DFT results

BiTeI in P3m1, neutral Bi vacancy, 27-atom cell | HSE06 | calculated maximum bandgap in the neighbourhood of the Fermi energy 1.083 eV | calculated occupied-unoccupied gap 0.445 eV | net spin magnetisation per cell 3 μB | largest single-site spin moment (m_max) 0.499 μB; vs experimental value: undoped BiTeI (P3m1): optical gap 0.45 eV (295 K, indirect edge, includes participating phonon energy, absorption edge)
zinc-blende GaN in F-43m, #216, In_Ga center, substituted fraction x = 1/16 | PBE0@PBE | calculated maximum bandgap in the neighbourhood of the Fermi energy 3.444 eV | calculated occupied-unoccupied gap 3.444 eV; vs experimental value: undoped GaN (zinc blende, F-43m): band gap 3.28 eV (direct)
GaAlSb2 in P-4m2, #115, neutral v_Al center, 32-site supercell | WC | calculated maximum bandgap in the neighbourhood of the Fermi energy 0.411 eV | calculated occupied-unoccupied gap 0.000 eV
zinc-blende AlP in F-43m, #216, neutral P_Al center, 54-site supercell | PBE | calculated maximum bandgap in the neighbourhood of the Fermi energy 0.624 eV | calculated occupied-unoccupied gap 0.057 eV; vs experimental value: undoped AlP (F-43m): band gap 2.45 eV (300 K, indirect)
Ca2Mg4AsBi3 in P3m1 | r2SCAN | calculated maximum bandgap in the neighbourhood of the Fermi energy 1.032 eV | calculated occupied-unoccupied gap 1.032 eV
β-SbO2 in C2/c | PBE0 | calculated maximum bandgap in the neighbourhood of the Fermi energy 4.256 eV | calculated occupied-unoccupied gap 4.256 eV; vs experimental value: SbO2 (phase not stated): optical gap 2.95 eV (UV spectroscopy)
W4Se5S3 in Cm, #8, neutral v_S center (site 1 of 3), 24-site supercell | HSE03 | calculated maximum bandgap in the neighbourhood of the Fermi energy 0.942 eV | calculated occupied-unoccupied gap 0.942 eV
Na2CO3 in C2/m, #12 | PW91 | calculated maximum bandgap in the neighbourhood of the Fermi energy 4.157 eV | calculated occupied-unoccupied gap 4.157 eV
W3MoSe8 in Pmm2, #25, Br_Se center (site 4 of 4), 12.5% Br-doped | r²SCAN+rVV10 | calculated maximum bandgap in the neighbourhood of the Fermi energy 0.434 eV | calculated occupied-unoccupied gap 0.000 eV
sulvanite Cu3NbS4 in P-43m, neutral Cu vacancy, 32-atom cell | optB88-vdW | calculated maximum bandgap in the neighbourhood of the Fermi energy 1.602 eV | calculated occupied-unoccupied gap 0.000 eV
MoS2, neutral S_Mo center in a sheet, 36-atom simulation cell, biaxially strained in-plane by -2.4% | HSE06 (remark: doubtful) | calculated maximum bandgap in the neighbourhood of the Fermi energy 0.811 eV
2H-CuAlO2 in P63/mmc, #194 | PBE0 | calculated maximum bandgap in the neighbourhood of the Fermi energy 4.097 eV | calculated occupied-unoccupied gap 4.097 eV
ceria (CeO2) in Fm-3m, #225 | SCAN | calculated maximum bandgap in the neighbourhood of the Fermi energy 2.273 eV | calculated occupied-unoccupied gap 2.273 eV; vs experimental value: band gap 3.23 eV (fluorite, diffuse reflectance)
Al4PAs3 in Amm2, #38, C_As center (site 2 of 2), 8.33% C-doped | PBEsol | calculated maximum bandgap in the neighbourhood of the Fermi energy 1.040 eV | calculated occupied-unoccupied gap 0.000 eV
Ga8Se7S in P3m1, #156, As_Se center (site 4 of 7), 14.3% As-doped | r²SCAN+rVV10 | calculated maximum bandgap in the neighbourhood of the Fermi energy 0.392 eV | calculated occupied-unoccupied gap 0.000 eV
MgZnO2 in R-3m, #166, neutral v_O center, biaxially strained by -3% in the (0001) plane ({111} in cubic notation), cell of 28 atoms | PBEsol | calculated maximum bandgap in the neighbourhood of the Fermi energy 2.666 eV | calculated occupied-unoccupied gap 2.666 eV; vs experimental value: Mg0.5Zn0.5O (alloy): band gap 4.5 eV (film, metastable solid solution)
Ga2MoO6 in P42/mnm, #136, Si_Ga center, substituted fraction x = 1/8 | PBE (remark: doubtful: the moment doesn't fit the electron count, so bands are partly filled on this k-mesh) | calculated maximum bandgap in the neighbourhood of the Fermi energy 0.593 eV | calculated occupied-unoccupied gap 0.000 eV
Sc3InN4 in C2/m, #12, Al_In center, substituted fraction x = 1/6 | HSE06 | calculated maximum bandgap in the neighbourhood of the Fermi energy 1.826 eV | calculated occupied-unoccupied gap 1.826 eV
NbOI2 in P1, #1 | PBE+D3(BJ) | calculated maximum bandgap in the neighbourhood of the Fermi energy 0.756 eV | calculated occupied-unoccupied gap 0.756 eV; vs experimental value: NbOI2 (C2): optical gap 1.74 eV (nanostructure, 100 nm, optical absorption)
Mg4TeSe3 in R3m, #160, biaxially strained by -3% in the ordered crystal's own (0001) plane | HSE06 | calculated maximum bandgap in the neighbourhood of the Fermi energy 2.190 eV | calculated occupied-unoccupied gap 2.190 eV
Li2TaNbO6 in R3, #146, neutral Ta_Li center (site 1 of 2), 40-site supercell | PBEsol | calculated maximum bandgap in the neighbourhood of the Fermi energy 2.791 eV | calculated occupied-unoccupied gap 0.000 eV
WMoSe4 in P-6m2, #187, Cr_Mo center, substituted fraction x = 1/4 | vdW-DF-cx (remark: doubtful) | calculated maximum bandgap in the neighbourhood of the Fermi energy 0.637 eV | calculated occupied-unoccupied gap 0.637 eV; vs experimental value: Mo0.5W0.5Se2 (monolayer, P63/mmc): optical gap 1.65 eV (monolayer, 12 K, photoluminescence)
InGaSSe in P3m1, #156 | LDA | calculated maximum bandgap in the neighbourhood of the Fermi energy 0.290 eV | calculated occupied-unoccupied gap 0.290 eV
ScInN2 in P4/mmm, #123, neutral O_i center, 32-site supercell | PBEsol | calculated maximum bandgap in the neighbourhood of the Fermi energy 0.648 eV | calculated occupied-unoccupied gap 0.648 eV
ZrTi3O8 in C222, neutral O vacancy (site 2 of 3), 36-atom cell | PBE (remark: doubtful: the moment doesn't fit the electron count, so bands are partly filled on this k-mesh) | calculated maximum bandgap in the neighbourhood of the Fermi energy 2.853 eV | calculated occupied-unoccupied gap 0.000 eV
AlCl3 in C2/m, #12, neutral v_Cl center (site 2 of 2), biaxial ε_∥ = +2.4% on (001), 32 atoms/cell | HSE06+D4 | calculated maximum bandgap in the neighbourhood of the Fermi energy 3.511 eV | calculated occupied-unoccupied gap 1.838 eV | net spin magnetisation per cell 1 μB | largest single-site spin moment (m_max) 0.092 μB
Hf2Si3C5 in P3m1, #156, Zr_Hf center (site 1 of 2), substituted fraction x = 1/8 | WC | calculated maximum bandgap in the neighbourhood of the Fermi energy 1.143 eV | calculated occupied-unoccupied gap 1.143 eV
SrCaTi2O6 in I-42m, #121, Ba_Sr center, substituted fraction x = 1/4 | r2SCAN | calculated maximum bandgap in the neighbourhood of the Fermi energy 2.555 eV | calculated occupied-unoccupied gap 2.555 eV
Al3BN4 in P-42m, #111, neutral v_Al center (site 2 of 2), biaxial ε_∥ = +2.4% on (001), 32 atoms/cell | HSE06@PBE | calculated maximum bandgap in the neighbourhood of the Fermi energy 2.284 eV | calculated occupied-unoccupied gap 1.014 eV | net spin magnetisation per cell 3 μB | largest single-site spin moment (m_max) 0.225 μB
KTaO3 in Pm-3m, #221 | r2SCAN | calculated maximum bandgap in the neighbourhood of the Fermi energy 2.625 eV | calculated occupied-unoccupied gap 2.625 eV; vs experimental value: band gap 3.6 eV (n-type)
InGa2N3 in Cm, neutral Cu interstitial, 24-atom cell | PBEsol | calculated maximum bandgap in the neighbourhood of the Fermi energy 0.247 eV | calculated occupied-unoccupied gap 0.000 eV
MnS in R-3m, #166, neutral H_i center, 28-site supercell | PW91 | calculated maximum bandgap in the neighbourhood of the Fermi energy 0.478 eV | calculated occupied-unoccupied gap 0.478 eV